DFT results

Compound & Symmetry & System & Method & V/N [Å^3/atom] & expt. \\
\hline
tetragonal FeLaPdSb2 & P4/nmm & - & SevenNet-0 (machine-learned potential) & 22.0 & - \\
trigonal C3Ge7Si2 & P3m1 & - & r²SCAN & 16.4 & - \\
1T-PdSe2 & - & ε_[1-100] = +1%, uniaxial & HSE06 & 20.2 & unstrained PdSe2 (Pbca): volume = 21.20 Å³/atom (diffraction) \\
BeTl2SiTe4 & Fmm2 & - & r²SCAN & 30.1 & - \\
cubic ordered LaAs0.5Sb0.5 & Fd-3m & - & PET-OMAD-S (machine-learned potential) & 31.4 & - \\
tetragonal Al2CoCu2 & I4/mmm & - & r²SCAN & 11.9 & - \\
fluorite O2Ti & Fm-3m & - & MACE-MPA-0 (machine-learned potential) & 9.4 & O2Ti (P42/mnm): volume = 10.41 Å³/atom (diffraction) \\
rhombohedral AgInSe2 & R-3m & - & r²SCAN & 22.6 & AgInSe2 (I-42d): volume = 27.27 Å³/atom (diffraction) \\
hexagonal As2Mg6Mn & P-62m & - & PBEsol & 19.7 & - \\
rhombohedral ordered Hg0.4Cd0.6Te & R3m & (11-20) in-plane biaxial strain of +1% & Stillinger-Weber (force field) & 34.3 & - \\
cubic FeTa3 & Pm-3n & - & r²SCAN & 16.1 & - \\
HfMn3Ga8 & P3m1 & at 1.5 GPa & PBEsol & 15.4 & - \\